DFT results

[PET-OMat-S (machine-learned potential)] monoclinic Au₄CuIn in C2/m, monoclinic (remark: without LO-TO splitting): highest zone-center phonon frequency = 154 cm⁻¹
[DFT-HSE06] orthorhombic NbTaCr in Imma, orthorhombic (remark: without LO-TO splitting): highest zone-center phonon frequency = 342 cm⁻¹
[PET-OMat-S (machine-learned potential)] InSb-IV in Cmcm, +1.2% uniaxial strain along [100] (remark: without LO-TO splitting): highest zone-center phonon frequency = 144 cm⁻¹ [lab value: unstrained InSb (zinc blende, F-43m): highest zone-centre phonon 180 cm⁻¹ (Raman spectroscopy)]
[DFT-HSE06] tetragonal AgCuBi in I4mm, tetragonal (remark: doubtful: differences from other cells or methods may come from unequal k-meshes, smearings or other settings; without LO-TO splitting): highest zone-center phonon frequency = 129 cm⁻¹
[DFT-HSE06] fluorite-type nickel disilicide, +2.25% (110) biaxial strain, out-of-plane dimension fixed (remark: without LO-TO splitting): highest zone-center phonon frequency = 319 cm⁻¹
[PET-OMAD-S (machine-learned potential)] Li2CdSiSe4 in I-42m (remark: without LO-TO splitting): highest zone-center phonon frequency = 434 cm⁻¹
[HSE12] tetragonal SrGa₃Al₄ in P4/mmm, tetragonal (remark: without LO-TO splitting): highest zone-center phonon frequency = 329 cm⁻¹
[MACE-MPA-0+D3(BJ) (machine-learned potential)] orthorhombic Be₂C₃ in Pnnm, orthorhombic (remark: doubtful: it relaxed to a cell whose proportions differ from the given one's by over 8%; without LO-TO splitting): highest zone-center phonon frequency = 1520 cm⁻¹
[MACE-MPA-0 (machine-learned potential)] tetragonal Ba₂Lu₂O₅ in P4/mmm, tetragonal (remark: without LO-TO splitting): highest zone-center phonon frequency = 691 cm⁻¹
[DFT-PBEsol] Ca2PtAuP2 in P-6m2 (remark: without LO-TO splitting): highest zone-center phonon frequency = 316 cm⁻¹
[PET-OMat-S (machine-learned potential)] monoclinic Cu₂HgSiSTe₂Se in Cm, monoclinic (remark: without LO-TO splitting): highest zone-center phonon frequency = 437 cm⁻¹
[DFT-PBEsol] monoclinic Ag₃ZrF₇ in Cm, monoclinic (remark: without LO-TO splitting): highest zone-center phonon frequency = 539 cm⁻¹
[DFT-HSE06] cubic Ni₃Pd in Pm3̄m, cubic, using the Ni₃Fe cell parameters (remark: without LO-TO splitting): highest zone-center phonon frequency = 314 cm⁻¹
[DFT (LDA)] tetragonal Al₂GeS in I4̄2d, tetragonal (remark: without LO-TO splitting): highest zone-center phonon frequency = 396 cm⁻¹
[DFT-PBEsol] tetragonal LuRuIrGa₂ in I4̄m2, tetragonal (remark: without LO-TO splitting): highest zone-center phonon frequency = 281 cm⁻¹
[BLYP+D3(BJ)] Cs2Na2HgSb2 in R-3m, on the lattice of Cs2Na2HgAs2 (remark: without LO-TO splitting): highest zone-center phonon frequency = 216 cm⁻¹